DFT results

When Hg7InS6Cl5 (space group P-1) is calculated with HSE06+D3, the cell volume per atom is 25 Å^3/atom. Experiment gives it a volume of 25.02 Å³/atom (293 K, diffraction).

When spinel cadmium chromite (space group Fd3̄m) is calculated with r²SCANh, the ΔEf is -2.2 eV per atom.

We ran r²SCAN on LiIn (space group Fd-3m) and found that its ΔEf is -0.4 eV per atom.

We ran r²SCAN+rVV10 on Ti5Si3 (space group P63/mcm) and found that its lattice parameter a is 7.433 angstrom and its lattice parameter c is 5.096 angstrom. In the lab, Ti5Si3 (P63/mcm) shows a = 7.429 Å (Mn5Si3 type).